MnHf<sub>2</sub>N<sub>4</sub> (P6<sub>3</sub>/mmc, No. 194) / DFT (r2SCAN) / volume: 11.4 Å3/atom
LiSr<sub>3</sub>AlSb<sub>2</sub>Se<sub>2</sub> (P2/m, No. 10) / DFT (r2SCAN) / volume: 29.3 Å3/atom
K<sub>2</sub>Cd<sub>3</sub>Te<sub>4</sub> (P-3m1, No. 164) / r2SCAN+rVV10 / volume: 34.8 Å3/atom
Na3AlTe3 (C2/m) / r2SCAN+rVV10 / volume: 33.4 Å3/atom; vs lab value: Na3AlTe3 (P21/c): volume = 31.50 Å³/atom (diffraction)
Co<sub>3</sub>RuPd<sub>2</sub> (R3m, No. 160) / DFT (r2SCAN) / volume: 12.8 Å3/atom
Mg<sub>10</sub>Hg<sub>2</sub>B<sub>18</sub>O<sub>39</sub> (Cm, No. 8) / DFT (r2SCAN) / volume: 9.3 Å3/atom
CuPt<sub>2</sub>O<sub>6</sub> (Pnnm, No. 58) / DFT (r2SCAN) / volume: 10.4 Å3/atom
RbBe2Al7V2O18 (R-3m) / DFT (r2SCAN) / volume: 10.9 Å3/atom
GaAl<sub>5</sub>O<sub>9</sub> (P-3, No. 147) / DFT (r2SCAN) / volume: 8.7 Å3/atom
KSb<sub>5</sub>S<sub>8</sub> (Pc, No. 7) / r2SCAN+rVV10 / volume: 25.8 Å3/atom
CoNi<sub>2</sub> (Immm, No. 71) / DFT (r2SCAN) / volume: 10.6 Å3/atom
Hf5BN3 (P3m1) / DFT (r2SCAN) / volume: 13.4 Å3/atom